CH6MnN10 (P21/c): calculated and measured properties

Volume. Calculations give 10.4 Å³/atom with r²SCAN+rVV10. Measurements give 11.37 Å³/atom (298 K, diffraction) and 10.96 Å³/atom (173 K, diffraction).